KAl(CN2)2 (space group Pnma, no. 62) | r2SCAN+rVV10 | volume per atom: 15.8 A^3/atom
Cr4RuC4 (space group R3m) | r2SCAN | volume per atom: 8.9 A^3/atom
Cu2MnSnO4 (space group P2/m, no. 10) | r2SCAN | volume per atom: 12.9 A^3/atom
BaSr3Zn4Sn19 (space group R3, no. 146) | r2SCAN+rVV10 | volume per atom: 30.5 A^3/atom
Nb6AlSn (space group Pm-3, no. 200) | r2SCAN | volume per atom: 18.0 A^3/atom
LiYbH3 (space group Pnma, no. 62) | r2SCAN | volume per atom: 10.0 A^3/atom
NdAg3As (space group P4/nmm, no. 129) | r2SCAN | volume per atom: 20.9 A^3/atom
LiMgAlF6 (space group P312, no. 149) | r2SCAN | volume per atom: 9.8 A^3/atom
Hf2CH2 (space group P-3m1) | r2SCAN | volume per atom: 10.2 A^3/atom
NaAg3NiPdO6 (space group R3c, no. 161) | r2SCAN | volume per atom: 12.2 A^3/atom
La9BiP6S2 (space group P-3m1, no. 164) | r2SCAN | volume per atom: 28.2 A^3/atom
C54 NbSi2 | r2SCAN | volume per atom: 14.7 A^3/atom [observed: NbSi2 (P6222): volume = 14.60 Å³/atom (diffraction)]